When Ir₇Rh₃ [C2/m, monoclinic] is calculated with MACE-MPA-0 (machine-learned potential), the shear modulus (Hill average) is 208.7 GPa, the Young's modulus (Hill average) is 532.8 GPa, the Poisson's ratio (Hill average) is 0.277, the longitudinal speed of sound in a polycrystal is 5.925 km/s, the transverse speed of sound in a polycrystal is 3.292 km/s and the elastic Debye temperature is 450.1 K.
We ran PET-OMAD-S (machine-learned potential) on La₂Pt₆Zn [P3̄m1, trigonal] and found that its shear modulus (Hill average) is 36.95 GPa, its Young's modulus (Hill average) is 102.3 GPa, its elastic constant C11 is 239.6 GPa, its elastic constant C12 is 107.2 GPa, its elastic constant C13 is 109.8 GPa and its elastic constant C33 is 196.3 GPa.
We ran PET-OMat-S (machine-learned potential) on AlCu₂NiTe₄ [I4̄2m, tetragonal] and found that its shear modulus (Hill average) is 7.84 GPa, its Young's modulus (Hill average) is 22.45 GPa, its elastic constant C11 is 60.73 GPa, its elastic constant C12 is 52.51 GPa, its elastic constant C13 is 50.49 GPa and its elastic constant C33 is 61.62 GPa.
When NO₂Ti₆ [P3̄1m, trigonal] is calculated with MACE-MPA-0 (machine-learned potential), the shear modulus (Hill average) is 99.11 GPa, the Young's modulus (Hill average) is 252.8 GPa, the elastic constant C11 is 303.2 GPa, the elastic constant C12 is 109.9 GPa, the elastic constant C13 is 127.9 GPa and the elastic constant C33 is 358.9 GPa.
We ran PBEsol on IrPTe [Pmn21] and found that its shear modulus (Hill average) is 91.47 GPa, its Young's modulus (Hill average) is 231.5 GPa, its Poisson's ratio (Hill average) is 0.265, its longitudinal speed of sound in a polycrystal is 5.287 km/s and its transverse speed of sound in a polycrystal is 2.988 km/s.
We ran PET-OMat-S (machine-learned potential) on CaGa₆Pd₄ [P6̄m2, hexagonal] and found that its shear modulus (Hill average) is 16.74 GPa, its Young's modulus (Hill average) is 47.38 GPa, its elastic constant C11 is 110.3 GPa, its elastic constant C12 is 84.96 GPa, its elastic constant C13 is 87.25 GPa and its elastic constant C33 is 102.9 GPa.
We ran PET-OMat-S (machine-learned potential) on ZnN6 [C2] and found that its shear modulus (Hill average) is 5.84 GPa, its Young's modulus (Hill average) is 15.45 GPa and its Poisson's ratio (Hill average) is 0.324.
We ran MACE-MPA-0 (machine-learned potential) on MgHgS2 [Cm] and found that its shear modulus (Hill average) is 17.07 GPa, its Young's modulus (Hill average) is 46.12 GPa, its Poisson's ratio (Hill average) is 0.351, its longitudinal speed of sound in a polycrystal is 3.947 km/s, its transverse speed of sound in a polycrystal is 1.890 km/s and its elastic Debye temperature is 216.1 K.
We ran PET-OMat-S (machine-learned potential) on Ag₃GdIn₃Y₂ [Amm2, orthorhombic] and found that its shear modulus (Hill average) is 27.26 GPa, its Young's modulus (Hill average) is 72.05 GPa, its highest zone-centre vibration of the computed cell is 145.6 cm⁻¹, its energy of mixing from GdAgIn and YAgIn in the P-62m structure is 5.497 meV/atom, its Poisson's ratio (Hill average) is 0.322 and its longitudinal speed of sound in a polycrystal is 3.652 km/s.
We ran MACE-MPA-0 (machine-learned potential) on Cu₂Ni₄Pd [Cm, monoclinic] and found that its shear modulus (Hill average) is 68.94 GPa, its Young's modulus (Hill average) is 181.7 GPa, its highest zone-centre vibration of the computed cell is 233.0 cm⁻¹, its energy of mixing from Cu2Pd5 and Cu2Ni5 in the C2/m structure is 17.93 meV/atom, its Poisson's ratio (Hill average) is 0.318 and its longitudinal speed of sound in a polycrystal is 5.265 km/s.
When rutile O₂Ti is calculated with vdW-DF-cx, the shear modulus (Hill average) is 96.48 GPa, the Young's modulus (Hill average) is 253.6 GPa, the elastic constant C11 is 259.2 GPa, the elastic constant C12 is 215.7 GPa, the elastic constant C13 is 162.2 GPa and the elastic constant C33 is 489.4 GPa. In experiments on O2Ti (P42/mnm), the shear modulus is 112.4 GPa (rutile, 298 K, isotropic average), the Young's modulus is 284.2 GPa (density 4250 kg/m3, read from graph), the C11 is 271.43 GPa (rutile, single crystal, 298 K), the C12 is 180.8 GPa (rutile, single crystal), the C13 is 146 GPa and the C33 is 484 GPa (single crystal, 300 K).
We ran PET-OMat-S (machine-learned potential) on FeMnSnTa [F4̄3m, cubic] and found that its shear modulus (Hill average) is 114.6 GPa, its Young's modulus (Hill average) is 292.4 GPa, its elastic constant C11 is 362.7 GPa, its elastic constant C12 is 143.9 GPa, its elastic constant C44 is 118.3 GPa and its Poisson's ratio (Hill average) is 0.275.
When I₂La₂Sn [P3̄m1, trigonal] is calculated with PET-OMat-S+D3(BJ) (machine-learned potential), the shear modulus (Hill average) is 9.93 GPa, the Young's modulus (Hill average) is 25.70 GPa, the elastic constant C11 is 36.23 GPa, the elastic constant C12 is 14.22 GPa, the elastic constant C13 is 14.45 GPa and the elastic constant C33 is 29.43 GPa.
When Sn4S7O [R3m] is calculated with r²SCAN, the shear modulus (Hill average) is 32.72 GPa, the Young's modulus (Hill average) is 80.82 GPa, the energy of mixing from SnS2 and SnO2 in the Fd-3m structure is 26.31 meV/atom, the Poisson's ratio (Hill average) is 0.235, the longitudinal speed of sound in a polycrystal is 4.627 km/s and the transverse speed of sound in a polycrystal is 2.723 km/s.
We ran SevenNet-0 (machine-learned potential) on Ba₂OP₂Sr₂ [I4/mmm, tetragonal] and found that its shear modulus (Hill average) is 21.74 GPa, its Young's modulus (Hill average) is 56.14 GPa, its elastic constant C11 is 86.34 GPa, its elastic constant C12 is 28.27 GPa, its elastic constant C13 is 23.92 GPa and its elastic constant C33 is 79.46 GPa.
When Ca₁₂O₄SiSn₃ [Im3̄m, cubic] is calculated with PBEsol, the shear modulus (Hill average) is 49.83 GPa, the Young's modulus (Hill average) is 117.6 GPa, the highest zone-centre vibration of the computed cell is 358.6 cm⁻¹, the energy of mixing from Ca3SnO and Ca3SiO in the Pm-3m structure is 2.325 meV/atom, the Poisson's ratio (Hill average) is 0.180 and the longitudinal speed of sound in a polycrystal is 5.955 km/s.
We ran EAM (force field) on MoTa₇ [I4/mmm, tetragonal] and found that its shear modulus (Hill average) is 71.86 GPa, its Young's modulus (Hill average) is 192.3 GPa, its elastic constant C11 is 303.1 GPa, its elastic constant C12 is 126.6 GPa, its elastic constant C13 is 162.7 GPa and its elastic constant C33 is 272.1 GPa.
When F₆PdSr [R3̄m, rhombohedral] is calculated with SevenNet-l3i5 (machine-learned potential), the shear modulus (Hill average) is 11.70 GPa, the Young's modulus (Hill average) is 32.55 GPa, the elastic constant C11 is 56.31 GPa, the elastic constant C12 is 45.51 GPa, the elastic constant C13 is 37.44 GPa and the elastic constant C33 is 105.9 GPa.
We ran PET-MAD-S 1.6+D3(BJ) (machine-learned potential) on AgCl₂F₄FrSn [C2, monoclinic] and found that its shear modulus (Hill average) is 4.79 GPa, its Young's modulus (Hill average) is 13.44 GPa, its highest zone-centre vibration of the computed cell is 529.8 cm⁻¹, its energy of mixing from FrAgSnF6 and FrAgSnCl6 in the P312 structure is -17.29 meV/atom, its Poisson's ratio (Hill average) is 0.404 and its longitudinal speed of sound in a polycrystal is 2.587 km/s.
We ran PET-MAD-S 1.6+D3(BJ) (machine-learned potential) on S₄Sb₆Te₅ [C2/m, monoclinic] and found that its shear modulus (Hill average) is 16.68 GPa, its Young's modulus (Hill average) is 42.53 GPa and its Poisson's ratio (Hill average) is 0.275.
We ran MEAM (force field) on Fe₆Nb₇ [R3̄m, rhombohedral] and found that its shear modulus (Hill average) is 48.70 GPa, its Young's modulus (Hill average) is 134.2 GPa, its elastic constant C11 is 241.4 GPa, its elastic constant C12 is 150.1 GPa, its elastic constant C13 is 153.3 GPa and its elastic constant C33 is 252.4 GPa.
When PtS₂SnTe₂ [Imm2, orthorhombic] is calculated with PET-OMat-S (machine-learned potential), the shear modulus (Hill average) is 18.84 GPa, the Young's modulus (Hill average) is 46.73 GPa, the Poisson's ratio (Hill average) is 0.240, the longitudinal speed of sound in a polycrystal is 2.931 km/s, the transverse speed of sound in a polycrystal is 1.713 km/s and the elastic Debye temperature is 187.8 K.
When Hf₂In₂O₇ [C2/m, monoclinic] is calculated with MACE-MPA-0 (machine-learned potential) (remark: doubtful: the cell is unstable against strain in DFT), the shear modulus (Hill average) is 27.79 GPa, the Young's modulus (Hill average) is 76.39 GPa, the Poisson's ratio (Hill average) is 0.375, the longitudinal speed of sound in a polycrystal is 4.528 km/s, the transverse speed of sound in a polycrystal is 2.028 km/s and the elastic Debye temperature is 272.5 K.
We ran SevenNet-l3i5 (machine-learned potential) on ordered Hf₀.₈Ti₀.₂N [I4/m, tetragonal] and found that its shear modulus (Hill average) is 118.0 GPa, its Young's modulus (Hill average) is 307.1 GPa, its elastic constant C11 is 451.7 GPa, its elastic constant C12 is 171.5 GPa, its elastic constant C13 is 148.7 GPa and its elastic constant C33 is 485.1 GPa.